Computed values

compound  symmetry  system  method  remark  result  measured
Cu7 La1 O12  #204  neutral oxygen interstitial, calculated in a cell of 40 atoms  SOGGA11  -  DOS near EF (about ±0.4 eV) 0.459 states/eV per atom  -
Ag2 Mg1 Sn1  #123  -  TM  -  DOS near EF (about ±0.4 eV) 0.297 states/eV per atom  -
Co2NiGa3  P-3m1  -  HSE06  -  DOS near EF (about ±0.4 eV) 0.261 states/eV per atom; spin polarization P close to the Fermi level -11.44 %; maximum atom-resolved spin moment 1.566 μB  -
Zr2Sn  Pnma  -  LDA  -  DOS near EF (about ±0.4 eV) 0.896 states/eV per atom  -
Hf1 S3 Sn1 Te1  #156  -  HSE03  doubtful  DOS near EF (about ±0.4 eV) 0.183 states/eV per atom  -
Ca1 Si8 Y3  #115  neutral yttrium vacancy defect (site 1 of 2), calculated in a cell of 24 atoms  r2SCAN  -  DOS near EF (about ±0.4 eV) 0.297 states/eV per atom  -
La2Rh4ZnGe3  P-4m2  neutral Rh-on-Ge antisite (4-fold site), 30-atom cell  HSE06  -  DOS near EF (about ±0.4 eV) 0.419 states/eV per atom  -
CuAl2O4 spinel  -  oxygen-site nitrogen, substitution level 1/16  PBEsol  -  DOS near EF (about ±0.4 eV) 0.477 states/eV per atom; spin polarization P close to the Fermi level -57.85 %; M_tot per cell 4.883 μB; maximum atom-resolved spin moment 0.693 μB  -
Cr1 Mo1 V2  #123  neutral chromium vacancy defect, calculated in a cell of 32 atoms  r2SCAN+rVV10  -  DOS near EF (about ±0.4 eV) 0.925 states/eV per atom  -
Sc2Rh6B  Fm-3m  neutral Rh-on-Sc antisite, 36-atom cell  SCAN+rVV10  -  DOS near EF (about ±0.4 eV) 0.736 states/eV per atom  -
Ge3 Sc4  #220  germanium-site indium, substitution level 1/12  LDA  doubtful: the average over energy may be far from the value at the Fermi level itself, and can even change the other way  DOS near EF (about ±0.4 eV) 0.501 states/eV per atom  -
Sn2Si4C3Ge3  Pm  neutral Si vacancy (site 3 of 4), 24-atom cell  HSE06  -  DOS near EF (about ±0.4 eV) 0.190 states/eV per atom  -
ordered ScTe0.5Se0.5  #194  tellurium-site chlorine, substitution level 1/8  LDA  -  DOS near EF (about ±0.4 eV) 0.532 states/eV per atom  -
LaRu  P63/mmc  neutral O interstitial, 32-atom cell  PBEsol  doubtful  DOS near EF (about ±0.4 eV) 0.583 states/eV per atom  -
Al3 Co3 Nb1 W1  #99  -  r2SCAN  doubtful: a missing or small moment may come from starting with too little spin, or none  DOS near EF (about ±0.4 eV) 0.816 states/eV per atom  -
Ge7 V10  #162  -  r2SCAN  -  DOS near EF (about ±0.4 eV) 0.725 states/eV per atom  -
As4 Cu1 Hf2  #115  -  r2SCAN+rVV10  -  DOS near EF (about ±0.4 eV) 0.205 states/eV per atom  -
Au3 Mn2  #69  neutral gold vacancy defect (10-fold site), calculated in a cell of 30 atoms  HSE06  -  DOS near EF (about ±0.4 eV) 0.292 states/eV per atom; M_tot per cell 0.000 μB; maximum atom-resolved spin moment 4.470 μB  -
Ni2 Rh3  #139  -  BEEF-vdW  -  DOS near EF (about ±0.4 eV) 1.732 states/eV per atom  -
InGa2Te4  I-4  -  PBEsol  -  DOS near EF (about ±0.4 eV) 0.487 states/eV per atom  -
MnGa4  R-3m  -  BEEF-vdW  -  DOS near EF (about ±0.4 eV) 0.365 states/eV per atom; maximum atom-resolved spin moment 1.146 μB  MnGa4 (Im-3m): ordered moment 0.8 μB (for Mn, at 1.5 K, by neutron powder diffraction, on a polycrystal)
Ba2 Pt1 Si1  #38  silicon-site zinc, substitution level 1/8  HSE06  -  DOS near EF (about ±0.4 eV) 0.489 states/eV per atom  -
Pt4 Sb1 Sr1 Zn1  #2  -  HSE06  -  DOS near EF (about ±0.4 eV) 0.228 states/eV per atom  -
UAu2Sn  R-3m  -  PBEsol  -  DOS near EF (about ±0.4 eV) 1.726 states/eV per atom; maximum atom-resolved spin moment 2.028 μB  -
Cu2 Mn1 Pt1  #123  neutral platinum vacancy defect, calculated in a cell of 32 atoms  PBEsol  -  DOS near EF (about ±0.4 eV) 0.440 states/eV per atom; spin polarization P close to the Fermi level -33.64 %; M_tot per cell 35.83 μB; maximum atom-resolved spin moment 3.778 μB  -
Cu3Ag4AuAl  Cm  -  LDA  -  DOS near EF (about ±0.4 eV) 0.294 states/eV per atom  -
Fe7 Ir1  #139  neutral iron-on-iridium antisite, calculated in a cell of 32 atoms  optB86b-vdW  -  DOS near EF (about ±0.4 eV) 0.930 states/eV per atom; spin polarization P close to the Fermi level 20.17 %; M_tot per cell 69.41 μB; maximum atom-resolved spin moment 2.419 μB  -
Ag4 Pd1 Sr1  #216  -  r2SCAN  doubtful: the average over energy may be far from the value at the Fermi level itself, and can even change the other way  DOS near EF (about ±0.4 eV) 0.280 states/eV per atom  -
Co12 Mo2 Ti1 W1  #187  molybdenum-site lead, substitution level 1/6  PBEsol  -  DOS near EF (about ±0.4 eV) 1.040 states/eV per atom  -
Nb1 Ni7  #187  nickel-site gold (site 3 of 3), substitution level 1/21  PBEsol  -  DOS near EF (about ±0.4 eV) 1.334 states/eV per atom  -
Rh2 Ta3 V3  #155  neutral tantalum-on-rhodium antisite, calculated in a cell of 32 atoms  r2SCAN+SOC  -  DOS near EF (about ±0.4 eV) 0.801 states/eV per atom  -
Zr2Si  I4/mcm  Pb substituting for Si, 1 in 8  r2SCAN  -  DOS near EF (about ±0.4 eV) 0.534 states/eV per atom  -